## AlScB2N4 (Pm, monoclinic)
LDA results
formation energy: -1.31 eV per atom

## intermetallic TiNb4 (R-3m, rhombohedral)
BLYP results
density of states within about 0.2 eV of the Fermi level: 1.666 states/eV per atom

## TiTaC (titanium tantalum carbide) (P21/m, monoclinic)
vdW-DF2 results
volume: 14.2 Å³ per atom

## intermetallic Ti2RhAl5 (Cmmm, orthorhombic)
PET-MAD-S 1.6 (machine-learned potential) results
shear modulus (Hill average): 65.93 GPa
Young's modulus (Hill average): 166.7 GPa
Poisson's ratio (Hill average): 0.264
longitudinal speed of sound in a polycrystal: 6.678 km/s
transverse speed of sound in a polycrystal: 3.780 km/s
elastic Debye temperature: 507.4 K

## Ga2Al3N5 (gallium aluminum nitride) (I4/mmm, tetragonal), at 4 GPa
HSE06 results
theoretical band gap: 3.51 eV
experiment: Ga2Al3N5 (alloy, P63mc): band gap = 5.0 eV (film, 10 K, band-edge photoluminescence peak)

## Ag5Ba2SbSe5S (Cm, monoclinic)
PBEsol results
remark: without LO-TO splitting
highest zone-center phonon frequency: 234 cm⁻¹

## LiCd2AlSe4 (lithium cadmium aluminum selenide) (I-4, tetragonal)
WC results
theoretical band gap: 1.56 eV

## Fe2Ir2CaSrGe4 (C222, orthorhombic)
PBEsol+DMFT results
largest lasting moment of a d shell in the paramagnet: 1.303 μB
largest instantaneous moment of a d shell: 2.090 μB
mass enhancement of the quasiparticles: 2.250

## hcp Hf, +1% biaxial strain in (10-10), no Poisson relaxation
PET-MAD-S 1.6 (machine-learned potential) results
lowest optical phonon at the zone centre (negative if imaginary): 80.39 cm⁻¹

## intermetallic LaYGaIn (F-43m, cubic)
OFR2 results
volume: 25.9 Å³ per atom

## LiFeF4 (lithium iron fluoride) (Cmmm, orthorhombic)
r²SCANh results
volume: 10.7 Å³ per atom

## HfTa5N6 (hafnium tantalum nitride) (P-6m2, hexagonal), keeping the HfZr5N6 lattice
HSE06 results
theoretical band gap: 0.00 eV

## HfTi2NbN4 (hafnium titanium niobium nitride) (Pmm2, orthorhombic)
HSE06 results
remark: doubtful: it includes the strain energy of another functional's geometry
formation energy: -1.58 eV per atom

## Ba4CaSc3Sb4 (I-42m)
PET-OMat-S (machine-learned potential) results
bulk modulus: 27 GPa

## InGa2Al3Sb6 (indium gallium aluminum antimonide) (P3m1, trigonal), at 2 GPa
MACE-MPA-0 (machine-learned potential) results
volume: 29.7 Å³ per atom

## Y2TaNbO8 (yttrium tantalum niobium oxide) (P2, monoclinic)
HSE06 results
theoretical band gap: 5.26 eV

## corundum V2O3 (R-3c), +1% biaxial strain in the (11-20) plane
PBEsol results
strain normal to the (11-20) plane: -0.977 %

## SrPt2ZnGa (I-4m2)
PBEsol results
theoretical band gap: 0.00 eV

## Zn3PbS3Te (P3m1, trigonal)
PET-MAD-S 1.6 (machine-learned potential) results
remark: without LO-TO splitting
highest zone-center phonon frequency: 320 cm⁻¹

## Be5MgS2Te4 (P3m1, trigonal), uniaxial strain ∥ [0001]: -3%
PBEsol+D3(BJ) results
volume: 19.9 Å³ per atom

## Pb6S5Te (C2/m, monoclinic)
PET-OMAD-S (machine-learned potential) results
formation energy: -0.50 eV per atom

## Pb2CaSrTeS3 (Pm, monoclinic)
r²SCAN-L results
formation energy: -1.39 eV per atom

## Sr2IrH5 (I4mm)
HSE06 results
theoretical smallest direct gap: 1.252 eV

## intermetallic NiPtAl2 (P4/mmm, tetragonal)
LAK results
density of states within about 0.2 eV of the Fermi level: 0.426 states/eV per atom
mean Fermi velocity: 6.414 10⁵ m/s

## fluorite-type CuAl2 (Fm-3m, cubic)
LDA results
density of states within about 0.2 eV of the Fermi level: 0.276 states/eV per atom
mean Fermi velocity: 11.43 10⁵ m/s
energy relative to the I4/mcm structure: -26.75 meV/atom

## PdSiF6 (R-3m, rhombohedral)
MS0 results
remark: doubtful: it relaxed to a cell whose proportions differ from the given one's by over 8%
volume: 18.5 Å³ per atom

## Ba3CaSi8 (barium calcium silicide) (R32, rhombohedral)
PBEsol results
formation energy: -0.42 eV per atom

## Tl2CdPbBr6 (R3)
SevenNet-l3i5 (machine-learned potential) results
formation energy: -0.97 eV per atom

## Al2Sr2Si2P3N3 (P1, triclinic)
r2SCAN results
mean distance from P to its 2 nearest neighbours: 2.299 Å

## intermetallic Ta5Mo (Cmmm, orthorhombic)
r2SCAN results
volume: 17.6 Å³ per atom

## RbKSiF2Cl4 (Cm, monoclinic)
r2SCAN results
remark: doubtful: two programs disagree under PBEsol
lattice constant c: 6.895 Å

## WNb5C3N3 (P3m1, trigonal)
PBEsol results
bulk modulus: 337 GPa